Simulation summary

Rh₄As₄SO₃ (space group No. 8) by TASK → average electron effective mass 0.70 m0
Nb4Ru (space group R-3m) by GGA-PBEsol → D(E) averaged from about 0.4 eV below to about 0.4 eV above E_F 0.674 states/eV per atom, G_VRH 81.31 GPa, aggregate Young's modulus Y (VRH) 216.6 GPa, C11 316.3 GPa, C12 155.2 GPa, C13 171.5 GPa
Ti5Pd (space group P4/mmm) by r²SCAN → E_f -0.2 eV/atom
ZrPd₃ (space group No. 139) by BEEF-vdW → D(E) averaged from about 0.2 eV below to about 0.2 eV above E_F 0.381 states/eV per atom, avg. Fermi velocity v_F 5.060 10⁵ m/s, intraband plasma frequency ω_p (isotropic average) 4.354 eV, Drude plasma frequency for light polarized in the basal plane 4.329 eV, ħω_p,c 4.405 eV, direction-averaged resistivity scaling figure of merit (ρ_0λ) 15.79 10⁻¹⁶ Ω m²
Sn3PtS4Se2Te2 (space group P1) by LDA → cell volume per atom 23 Å^3/atom
Ag₂CdSe₄ (space group No. 88), 8 GPa by r²SCAN → volumetric strain -11.53 %
IrCoAl₂ (space group No. 225) by r²SCAN → cell volume per atom 12 Å^3/atom
CuAu-type CuInS₂, +3% equibiaxial strain in (100), other strain components zero by GGA-PBEsol → E(ε) − E(0) 19.03 meV atom⁻¹, average in-plane stress (σ_xx + σ_yy)/2 (tensile > 0) 4.584 GPa
CsKLi2ZrSe4 (space group P2) by PET-OMAD-S (machine-learned potential) → cell volume per atom 30 Å^3/atom
BN (space group No. 42), 0.5 GPa by rev-vdW-DF2 (remark: without LO-TO splitting) → highest Γ-point phonon frequency 1344 cm^-1; vs expt.: BN (hexagonal, AA' stacking, P63/mmc) at ambient pressure: highest zone-centre phonon = 1366 cm⁻¹ (Raman spectroscopy)
Rh₂PtAl₃ (space group No. 123) by SevenNet-0 (machine-learned potential) → frequency of the highest optical mode at Γ in the computed cell 355.4 cm^-1
VSn₂S₂Se₄ (space group No. 156), lattice parameters set to TaSn₂S₂Se₄ values by r2SCAN+rVV10 → theoretical energy band gap 0.0 eV